Simulation summary

We ran HSE on BaLaMgTaO6 (#216) and found that its ΔHf is -3.14 eV atom⁻¹. When KAuSe (P-6m2) is calculated with r2SCAN+rVV10, the V/N is 26.6 Å³ per atom. When KAuSe (Cmcm) is measured, the volume is 29.27 Å³/atom (diffraction). We ran r²SCAN on SrCaHf2O6 (strontium calcium hafnium oxide) (#11) and found that its V/N is 13.2 Å³ per atom. When FeMoBr6 (iron molybdenum bromide) (#162) is calculated with r2SCAN+U, the crystal density is 4.12 g/cm³.